DFT results

Task: estimate the DFT-r2SCAN result for MgZnSe2 (P3m1).
Answer: mean atomic volume 24 Å³ per atom

Q: What does SCAN+rVV10 give for PbHfO3 (Ima2)?
A: The mean atomic volume is 15 Å³ per atom.
When PbHfO3 (Pbam) is measured, the volume is 14.12 Å³/atom (diffraction).

Task: estimate the MACE-MPA-0 (machine-learned potential) result for BaLaZr2O5 (P4/mmm).
Answer: mean atomic volume 16 Å³ per atom

Q: What does rev-vdW-DF2 give for BaPdCuGa (R3m) (+1.5% biaxial strain in the (0001) plane)?
A: The mean atomic volume is 24 Å³ per atom.

Task: estimate the DFT-r2SCAN result for RhAl (P42/mmc).
Answer: mean atomic volume 14 Å³ per atom

Task: estimate the PET-MAD-S 1.6 (machine-learned potential) result for Sn2Pb3Si3 (Cmm2) (+1% biaxial strain in the (001) plane).
Answer: mean atomic volume 31 Å³ per atom

Q: What does r2SCAN+D3(BJ) give for NbWSSe3 (P3m1) (-1.6% biaxial strain in the (0001) plane)?
A: The mean atomic volume is 20 Å³ per atom.

Task: estimate the DFT-r2SCAN result for Y2O2Te (I4/mmm) (-0.8% uniaxial strain along [100]).
Answer: mean atomic volume 19 Å³ per atom

Task: estimate the DFT-PBEsol result for Y4ScInN6 (Pm).
Answer: mean atomic volume 14 Å³ per atom

Task: estimate the rVV10 result for orthorhombic SiS2 (Ibam).
Answer: mean atomic volume 24 Å³ per atom
In the lab, it shows a volume of 24.65 Å³/atom (diffraction).

Task: estimate the DFT-PBEsol result for chalcopyrite CuInS2 (I-42d) (-1% biaxial strain in the (100) plane).
Answer: mean atomic volume 21 Å³ per atom
As measured, unstrained CuInS2 (I-42d) has a volume of 21.22 Å³/atom (diffraction).

Task: estimate the DFT-HSE06 result for ScGa2Al3 (P-4m2).
Answer: mean atomic volume 18 Å³ per atom

Q: What does SG4 give for Nb2Ru (Fmmm)?
A: The mean atomic volume is 16 Å³ per atom.

Task: estimate the optB86b-vdW result for NaAlSnTeSe3 (P1) (at 4 GPa).
Answer: mean atomic volume 26 Å³ per atom

Q: What does DFT-r2SCAN give for Zn2Sn2As3Sb (C2) (-2.4% biaxial strain in the (001) plane)?
A: The mean atomic volume is 26 Å³ per atom.

Task: estimate the HSE06+D3(BJ) result for Al2S3 (Cm).
Answer: mean atomic volume 19 Å³ per atom

Q: What does rev-vdW-DF2 give for 2H-TaS2 (+1.5% biaxial strain in the (0001) plane)?
A: The mean atomic volume is 19 Å³ per atom.
In experiments on unstrained TaS2 (P63/mmc), the volume is 19.18 Å³/atom (diffraction).

Q: What does DFT-r2SCAN give for Mg5ZnTe6 (P-31m)?
A: The mean atomic volume is 26 Å³ per atom.

Task: estimate the r2SCAN+SOC result for Cs2Al2As2S (C2/m).
Answer: mean atomic volume 30 Å³ per atom

Q: What does DFT-r2SCAN give for InAlB2P4 (Pmm2) (at 2.5 GPa)?
A: The mean atomic volume is 16 Å³ per atom.

Task: estimate the PET-OMat-S (machine-learned potential) result for ThNBr (P4/nmm) (-1.5% biaxial strain in the (001) plane).
Answer: mean atomic volume 24 Å³ per atom

Task: estimate the r2SCAN+D3(BJ) result for chalcostibite CuSbS2 (Pnma) (+1.2% uniaxial strain along [100]).
Answer: mean atomic volume 21 Å³ per atom
Experiment gives unstrained CuSbS2 (Pnma) a volume of 20.70 Å³/atom (diffraction).

Q: What does DFT-r2SCAN give for ZrSnSi2CGe3 (Cm)?
A: The mean atomic volume is 20 Å³ per atom.

Task: estimate the HISS result for Nb2VCN2 (Amm2).
Answer: mean atomic volume 10 Å³ per atom